Compound & Space group & System & measured & Theory & Largest spin moment on one atom [μB] \\
\hline
K2FeP2O7 & P-42_1m, tetragonal & - & - & PBE+U & 3.740 \\
MnPS3 & C2/m, monoclinic & +2% isotropic strain within the (001) plane & unstrained MnPS3 (C2/m): ordered moment 4.43 μB (for Mn, by neutron diffraction) & r²SCAN & 4.280 \\
FeTe & - & sheet & - & HSE03 & 2.928 \\
Cs2Cu2Cl3Br3 & Cm, monoclinic & ε_[010] = -0.8%, uniaxial & - & PBEsol & 0.444 \\